{"formula": "Pt3GeSi2", "sg": "Cm", "xc": "DFT-PBEsol", "remark": "doubtful: it relaxed to a cell whose proportions differ from the given one's by over 8%", "calculated VBM–CBM gap [eV]": 0.00}
{"formula": "In2Al2AsSb3", "sg": "P-4m2", "xc": "PET-OMAD-S (machine-learned potential)", "lowest optical phonon frequency at Γ (imaginary shown as negative) [cm⁻¹]": 46.94}
{"formula": "ordered Hf0.5Ti1.5N", "sg": "Imma, orthorhombic", "xc": "r²SCAN+SOC", "E_form [eV per atom]": -1.41}
{"formula": "TiIrCoGe", "sg": "I-4m2, tetragonal", "xc": "hybrid DFT (HSE06)", "E_form [eV per atom]": -0.60}
{"formula": "10H-carborundum", "sg": "P3m1, trigonal", "measured": "volume = 10.34 Å³/atom (diffraction)", "xc": "optB86b-vdW", "V/N [Å3/atom]": 10.5}
{"formula": "Sc5Au", "sg": "C2/m, monoclinic", "xc": "PET-MAD-S 1.6 (machine-learned potential)", "E_form [eV per atom]": -0.27}
{"formula": "In3PS3", "sg": "Cm", "case": "on the lattice of In3AsS3", "xc": "TASK", "calculated min. direct gap [eV]": 1.688}
{"formula": "NaBiSe2", "sg": "R-3m", "xc": "DFT (r2SCAN)", "remark": "without LO-TO splitting", "highest-frequency Γ mode without LO–TO splitting [cm⁻¹]": 169}
{"formula": "elemental barium", "sg": "Cmcm, orthorhombic", "measured": "Ba (Im-3m): density = 3.65 g/cm³ (293 K)", "xc": "DFT (r2SCAN)", "theoretical density [g/cm³]": 3.535, "average nearest-neighbour interatomic distance [Å]": 4.082, "cell length a [Å]": 4.082, "lattice constant b [Å]": 14.57, "lattice constant c [Å]": 4.337, "mean bond length between the Ba site and its 8 nearest neighbours [Å]": 4.343}
{"formula": "CoMn8", "sg": "I4/mmm, tetragonal", "case": "lattice parameters set to CoNi8 values", "xc": "vdW-DF2", "magnetic moment [μB/atom]": 0.37}
{"formula": "SbF3", "sg": "Ama2", "measured": "a = 7.26, b = 7.46, c = 4.95 Å (single crystal, single-crystal diffraction, on the paper's own axes)", "xc": "HSE06+D3", "remark": "doubtful: two programs disagree under rVV10", "lattice constant c [Å]": 5.015}
{"formula": "CuAl3As2Te2", "sg": "P-4m2, tetragonal", "xc": "MACE-MPA-0 (machine-learned potential)", "E_form [eV per atom]": -0.41}